DFT results

At the PET-OMAD-S (machine-learned potential) level, ZrNH (F-43m) (remark: without LO-TO splitting) shows a maximum zone-center phonon frequency (no LO-TO splitting) of 1151 cm-1.
According to GGA-PBEsol, AlO3PSr3 (P63/mmc, hexagonal) has a lowest zone-center optical phonon frequency (negative if imaginary) of -142.5 cm-1.
According to HSE, ordered Cd0.25Hg0.75Te (R3m, rhombohedral) has a volume per atom of 35.3 Å³/atom.
At the GGA-PBEsol level, N2SeTi2 (P-3m1, trigonal) shows a volume per atom of 12.6 Å³/atom.
At the GGA-PBEsol level, CsLiS (P4/nmm, tetragonal) shows a lowest zone-center optical phonon frequency (negative if imaginary) of 60.30 cm-1, a ⟨ε∞⟩ of 4.371, a mean phonon thermal conductivity κph at a temperature of 300 K of 1.833 W/m·K, a lattice thermal conductivity perpendicular to the c axis at 300 K of 2.273 W/m·K, a lattice thermal conductivity in the c direction at 300 K of 0.955 W/m·K and a mean phonon thermal conductivity κph at 300 K, excluding phonon-isotope scattering of 1.844 W/m·K.
According to MACE-MPA-0 (machine-learned potential), AgGa2Ta (P4/mmm, tetragonal) has a G_VRH of 50.28 GPa, a Young's modulus (Voigt–Reuss–Hill average) of 134.3 GPa, a c11 of 179.3 GPa, a c12 of 97.79 GPa, a c13 of 121.8 GPa and a c33 of 187.4 GPa.
According to r²SCAN, Ca2LuO6W (C2/m, monoclinic) has a Ca-site bond length averaged over the 5 nearest neighbours of 2.406 Å.
According to HSE, ordered AlP0.2As0.8 (R3m, rhombohedral) has a volume per atom of 22.4 Å³/atom.
At the SOGGA level, TiZr2 (P6/mmm, hexagonal) shows an enthalpy of formation of 0.05 eV/atom.
According to PET-OMat-S (machine-learned potential), K2CdZnP2 (P-6m2) has a c44 of 13.37 GPa, a ν_VRH of 0.233, a longitudinal acoustic velocity (polycrystalline average) of 4.305 km s⁻¹, a vt (polycrystal) of 2.540 km s⁻¹ and an elastic-constant Debye temperature TD of 278.8 K.
According to PBE0, GaAl2N3 (I-4m2) has a calculated min. direct gap of 5.309 eV. Measurements on GaAl2N3 (alloy, P63mc) find a band gap of 4.87 eV (film, optical transmittance and reflectance).
According to r²SCAN, CaBaTi2O6 (Amm2) (remark: doubtful: two programs disagree under PBEsol) has a ν_VRH of 0.254 and a longitudinal acoustic velocity (polycrystalline average) of 6.006 km s⁻¹.
At the PET-MAD-S 1.6+D3(BJ) (machine-learned potential) level, Be2Cl3I (Cm) shows a G_VRH of 6.23 GPa, a Young's modulus (Voigt–Reuss–Hill average) of 15.77 GPa and a ν_VRH of 0.266.
According to PBEsol+DMFT, O6RuSr2Tl (Fm-3m, cubic) (remark: not the ground state) has a calculated band gap of 1.48 eV.
According to HSE, Cl2Sr (Pnma, orthorhombic) has an enthalpy of formation of -2.67 eV/atom. In experiments on Cl2Sr (cubic, Fm-3m), the formation enthalpy is -836 kJ/mol.
At the PET-OMAD-S (machine-learned potential) level, pyrite-type As2Pd shows a compression modulus of 119 GPa.